DFT results

r2SCAN with spin-orbit coupling, by independent particles and with the shift to HSE06's gap, where absorption reaches 1 per μm gives α-LiIO₃ (r²SCAN-relaxed geometry) a calculated E_g (optical) of 5.20 eV. In the lab, it shows a band gap of 4.0 eV (room-temperature experimental gap).
r2SCAN with independent particles and HSE06's gap, where absorption reaches 1 per μm predicts that YCd₄O(BO₃)₃ (Cm) (r²SCAN-relaxed geometry) (remark: by direct transitions alone, 1.08 eV above the indirect gap) has a calculated E_g (optical) of 4.83 eV.
G0W0 and the Bethe-Salpeter equation, for the lowest exciton, which may be dark or indirect gives SrMgF₄ (P2₁) (r²SCAN-relaxed geometry) a calculated E_g (optical) of 10.32 eV.
r2SCAN+rVV10 with independent particles and HSE06's gap, where absorption reaches 1 per μm gives BiSbTeSe₂ (R3m) (based on the r²SCAN-rVV10 crystal structure) a calculated E_g (optical) of 0.92 eV. Experimentally, BiSbTeSe2 (tetradymite solid solution, R-3m) has a band gap of 0.3 eV (77 K, scanning tunneling spectroscopy).